With PBE, we obtain for RuRhNiAl₃ (P4mm) an atomic volume of 13.1 Å3/atom.
With LDA, we obtain for fcc ruthenium an atomic volume of 13.1 Å3/atom. In the lab, Ru (P63/mmc) shows a volume of 13.57 Å³/atom (diffraction).
Calculations on In₂PAs (P3m1) with GFN1-xTB (tight binding) yield an atomic volume of 27.2 Å3/atom.
With r2SCAN, we obtain for RuNiSi₄ (R3̄m) (at 6 GPa) an atomic volume of 13.4 Å3/atom.